Calculated properties

[DFT-PBEsol] cubic YIn3N4 (Pm-3m), neutral missing Y atom, pure-element reservoirs, 32-atom supercell: formation energy E_f = 9.61 eV
[DFT-r2SCAN] tetragonal MgZrSb(001) surface (P4/nmm), slab thickness = 14.7 Å: average DOS within approximately ±0.2 eV of the Fermi level = 0.346 states/eV per atom
[DFT-PBEsol] rhombohedral MoPd2(0001) surface (R-3m), slab thickness = 6.7 Å: average DOS within approximately ±0.2 eV of the Fermi level = 1.082 states/eV per atom
[r²SCAN+D3(BJ)-ATM] β-NaFeO2-type lithium indium disulfide(100) surface, slab thickness = 6.9 Å: calculated band gap E_g = 2.24 eV; vs experiment: bulk LiInS2 (orthorhombic wurtzite-type (beta-NaFeO2 type), Pna21): band gap 3.57 eV (single crystal, 300 K, optical absorption edge)
[GW (G₀W₀@r²SCAN)] ScO2 (C2/m), As substituting for O (next to 4 Sc), 1 in 16: calculated width of the largest electronic gap close to E_F = 2.071 eV, calculated HOMO-LUMO energy gap ΔE_HL = 2.071 eV
[WC] rhombohedral ordered Cd0.25Zn0.75S0.5Se0.5 (R3m): calculated width of the largest electronic gap close to E_F = 1.111 eV, calculated HOMO-LUMO energy gap ΔE_HL = 1.111 eV
[DFT-r2SCAN] triclinic Cu2C3S3 (P-1), Si-on-C substitution (site 3 of 3), x_Si = 8.33%: a-axis length = 4.027 angstrom, b = 7.951 angstrom, lattice parameter c = 8.316 angstrom, average distance from the impurity site to the 2 nearest atoms = 1.804 angstrom, relative change in mean atomic volume = 2.226 %
[MACE-MPA-0 (machine-learned potential)] triclinic LaPdAuSn2 (P-1), neutral missing La atom, pure-element reservoirs, 30-atom supercell (remark: doubtful): formation energy E_f = 3.64 eV
[r²SCAN+rVV10] cubic ScNi4Au (F-43m), Zn-on-Ni substitution, x_Zn = 25%: average DOS within approximately ±0.4 eV of the Fermi level = 0.568 states/eV per atom
[DFT-r2SCAN] Nb5Si3 (I4/mcm), Sc substituting for Nb (site 3 of 3), 5% Sc: average DOS within approximately ±0.4 eV of the Fermi level = 0.351 states/eV per atom
[DFT-PBEsol] cubic CaScZnGa(110) surface (F-43m), slab thickness = 12.2 Å: surface energy γ = 0.95 J m⁻²
[DFT-r2SCAN] monoclinic BiSb3Te6 (P2_1/m): calculated E_g (direct) = 0.586 eV; vs experiment: BiSb3Te6 (alloy, R-3m): band gap 0.17 eV (FTIR absorption edge)